KGeSe₃ [#9] by DFT (r2SCAN) => net spin moment 0.0 μB per atom
CuSeO3 [P-1] by r2SCAN+rVV10 => mean atomic volume 13 Å3/atom [measured: CuSeO3 (P21/c): volume 13.36 Å³/atom (diffraction)]
YSn₄Ta₃O₁₃ [#1] by DFT (r2SCAN) => formation energy from the elements -2.5 eV per atom
chromium sulfide bromide(001) surface [#59] by r2SCAN+rVV10 => E_surf 0.1 J/m²
SrIn₂WTe₆ [#164] by DFT (r2SCAN) (remark: the magnetic order is undecided) => net spin moment 0.2 μB per atom
CuCdSbSe₃ [#9] by r2SCAN+rVV10 => formation energy from the elements -0.3 eV per atom
K₂Fe₈O₁₃ [#166] by r2SCAN+U => max. atomic moment 3.95 Bohr magnetons, μ_0M_s 0.20 T, unsigned degree of spin polarisation at E_F 100 %, energy by which FM order is favored over the best competing order -226 meV per magnetic atom
W₂O₅I₂(001) surface [#12], against: water by HSE06, as a correction to r2SCAN => HSE06 ionisation potential (IP) 6.12 eV, electron affinity χ calculated with HSE06 5.10 eV